Simulation summary

evGW@r2SCAN gives Mo2SSe2Te (P3m1) (+1% biaxial strain in the (0001) plane) a calculated band gap of 0.87 eV. mBEEF gives LaAlS3 (#167) (+1.5% axial strain in the [1-100] direction) (remark: doubtful: the cells may differ in a second way, such as a distortion that only some of them made, so their differences needn't come from the stated change) a calculated band gap of 1.87 eV. HSE predicts that NiAgCu5 (#160) ((0001)-plane biaxial strain: -1%) has a calculated band gap of 0.00 eV. HSE gives LaLiCdAs2 (P3m1) (-0.75% biaxial strain in the (0001) plane) a calculated band gap of 1.20 eV. r²SCAN gives U2NiZnSn2 (#187) ((0001)-plane biaxial strain: +2%) a calculated band gap of 0.00 eV. HSE gives SrAg2GeS4 (#31) ((100)-plane biaxial strain: -1.5%) a calculated band gap of 2.46 eV. Experiment gives unstrained SrAg2GeS4 (tetragonal Ag2BaGeS4 type, I-42m) a band gap of 1.73 eV (powder, diffuse reflectance). HSEsol gives Nb7Cr (#139) a calculated band gap of 0.00 eV. GW (G₀W₀@r2SCAN) gives Ge3SiC4 (#187) (ε = +2% along [11-20], all other strain components zero) a calculated band gap of 2.07 eV.